Simulation summary

DFT-LDA gives Pb2TiHfO6 (Pmm2) a lattice constant a of 3.982 Å, a lattice constant b of 7.875 Å and a lattice constant c of 4.134 Å. r2SCAN+D3(BJ)-ATM predicts that an atomically thin sheet of Bi1 Ca1 F1 S2 (P4/nmm, #129) (N = 2 layers) has a cleavage energy of 0.51 J/m². r²SCAN gives K2NiF4-type Ba2ZrO4 a lattice constant a of 4.197 Å, a lattice constant c of 13.47 Å, a density of 6.017 g/cm³, a mean distance to the nearest neighbour of 2.256 Å and a mean distance from Ba to its nearest neighbour of 2.630 Å. Experiment gives it a = 4.205, c = 13.587 Å (diffraction). GGA-PBE gives the (110) surface of FeCoMnNi (P4mm) (6.1 Å film) a magnetic moment of 2.19 μB per atom.